Compound	Symmetry	Case	Theory	Remark	Result	expt.
SrMg₂Ag₄	-	thin (100)-oriented layer, thickness: approx. 11 Å, indexing: ordered cell	DFT-LDA	-	work function Φ 3.87 eV	-
Mg2Rh5AlB2	P4/mbm	C substituting for B, 1 in 8	GGA-PBEsol	-	density of states within about 0.4 eV of the Fermi energy 0.270 states/eV per atom	-
Ni9ZnGa2	P4/mmm	Co substituting for Ni (site 3 of 4), 1 in 36	GGA-PBEsol	-	density of states within about 0.4 eV of the Fermi energy 1.102 states/eV per atom; spin polarisation near the Fermi level -31.36 %; net spin magnetisation per cell 11.89 Bohr magnetons; maximum atom-resolved spin moment 1.410 Bohr magnetons	-
tetragonal WPt₆Ag	#123	substitutional Mg on the Ag site (Mg_Ag), site fraction 1/4	HSE06 hybrid DFT	-	density of states within about 0.4 eV of the Fermi energy 0.408 states/eV per atom	-
Co3Cu4	Imm2	(110) surface, 10.1 Å film	GGA-PBEsol	-	surface energy per unit area 1.99 J m⁻²	-
copper(II) tetracyanoborate	-	substitutional P on the N site (P_N) (site 1 of 3) in a sheet, site fraction 1/8	GGA-PBEsol	doubtful	ionization energy 6.72 eV	-
orthorhombic ordered NbAs₀.₁₂₅P₀.₈₇₅	#38	-	r²SCAN+SOC	-	density of states within about 0.4 eV of the Fermi energy 0.241 states/eV per atom	-
Ti8SiC3	R-3m	Ta substituting for Ti (3-fold site), 1 in 16	GGA-PBEsol	-	density of states within about 0.4 eV of the Fermi energy 0.707 states/eV per atom	-
rhombohedral barium chromate(V)	#166	substitutional Sr on the Ba site (Sr_Ba) (6-fold site), site fraction 1/6	GGA-PBEsol	-	ΔE_sub 0.23 eV	-
monoclinic Mn₂Fe₄PdNi₅	#10	substitutional Co on the Mn site (Co_Mn), site fraction 1/4	HSE06 hybrid DFT	-	density of states within about 0.4 eV of the Fermi energy 0.359 states/eV per atom; spin polarisation near the Fermi level -38.55 %; net spin magnetisation per cell 44.93 Bohr magnetons; maximum atom-resolved spin moment 3.864 Bohr magnetons	-
Heusler DyAg₂In	-	-	r2SCAN meta-GGA	-	ΔE_f -0.29 eV atom⁻¹	-
monoclinic AlB₅N₆	#5	-	MACE-MPA-0 (machine-learned potential)	-	average volume per atom 6.6 Å^3/atom	-
monoclinic HfSn₂S₆	#12	-	r²SCAN+D3(BJ)	-	a-axis length 13.39 Å; unit-cell parameter b 3.641 Å; lattice parameter c 8.757 Å; ρ 4.904 g/cm³; mean nearest-neighbour (NN) spacing 2.550 Å; interaxial angle β in the conventional cell 105.3 deg	-
tetragonal NbGeAs	#129	neutral Nb-on-Ge antisite defect (Nb_Ge), relative to the pure elements, supercell of 24 atoms	r2SCAN meta-GGA	-	defect formation energy 2.25 eV	-
HfRhNiZn	I-4m2	(100) surface, 4.0 Å film	GGA-PBEsol	-	surface energy per unit area 2.07 J m⁻²	-
hexagonal WRh₃	#194	substitutional Ru on the Rh site (Ru_Rh), site fraction 1/18	r²SCAN+rVV10	-	density of states within about 0.4 eV of the Fermi energy 0.650 states/eV per atom	-
hexagonal La₃Rh₂AgIn₃	#189	(101̄0) surface, film 19.6 angstroms in thickness	r2SCAN meta-GGA	-	density of states within about 0.2 eV of the Fermi energy 0.633 states/eV per atom	-
NbW3S5Te3	P3m1	As substituting for S (site 3 of 5), 1 in 15	rev-vdW-DF2	doubtful: it includes the strain energy of another functional's geometry	ΔE_sub 1.67 eV	-
tetragonal RbMoPO₅Cl	#129	(100) surface, film 12.9 angstroms in thickness	r2SCAN meta-GGA	-	maximum atom-resolved spin moment 0.881 Bohr magnetons	-
PbGe2Si5	Fmm2	-	optB88-vdW	-	absorption edge at α = 10 μm⁻¹ 1.410 eV; reflectance at 589 nm 48.19 %; refractive index at a wavelength of 589 nm 4.712; extinction coefficient κ (λ = 589 nm) 1.937; refractive index at a wavelength of 193 nm 0.771; extinction coefficient κ (λ = 193 nm) 2.375	-
tetragonal LaPdAuSn₂	#129	-	HSE06 hybrid DFT	-	density of states within about 0.4 eV of the Fermi energy 0.343 states/eV per atom	-
hexagonal HfCu₂	#191	(101̄1) surface, film 20.1 angstroms in thickness	r2SCAN meta-GGA	-	density of states within about 0.2 eV of the Fermi energy 0.555 states/eV per atom	-
trigonal BaMnWO₆	#149	neutral native Ba interstitial (Baᵢ), relative to the pure elements, supercell of 27 atoms	HSE06 hybrid DFT	-	defect formation energy -2.56 eV	-
LaRhPF	P4/nmm	-	GGA-PBEsol	-	ΔE_f -2.21 eV atom⁻¹	-
tetragonal CaNi₄Sn₂	#140	(101) surface, film 10.9 angstroms in thickness	DFT-LDA	-	density of states within about 0.2 eV of the Fermi energy 0.720 states/eV per atom	-
tetragonal dicobalt boride	#140	-	GGA-PBEsol	-	density of states within about 0.4 eV of the Fermi energy 1.058 states/eV per atom; spin polarisation near the Fermi level -47.58 %; maximum atom-resolved spin moment 0.961 Bohr magnetons	ordered moment = 0.8 μB (tetragonal CuAl2-type, for Co)
cryolite-type sodium hexafluoroferrate	-	-	r2SCAN meta-GGA	-	maximum atom-resolved spin moment 4.169 Bohr magnetons	-
Sc8C3N	R-3m	neutral C vacancy, 24-atom cell	DFT-LDA	-	density of states within about 0.4 eV of the Fermi energy 0.891 states/eV per atom	-
tetragonal Pb₄SnTe₅	#139	(001) surface, film 16.0 angstroms in thickness	r2SCAN meta-GGA	-	ionization energy 4.46 eV	-
tetragonal Mg₄ZnGa	#123	(110) surface, film 11.5 angstroms in thickness	HSE06 hybrid DFT	doubtful	density of states within about 0.2 eV of the Fermi energy 0.374 states/eV per atom	-
monoclinic In₇P₄As₃	#8	neutral As-on-In antisite defect (As_In) (site 4 of 7), relative to the pure elements, supercell of 42 atoms	r2SCAN meta-GGA	doubtful	defect formation energy 2.08 eV	-
wurtzite-stannite copper zinc germanium sulfide	#31	substitutional Bi on the S site (Bi_S) (site 1 of 3), site fraction 1/16	GAM	-	net spin magnetisation per cell 1 Bohr magnetons; maximum atom-resolved spin moment 0.274 Bohr magnetons	-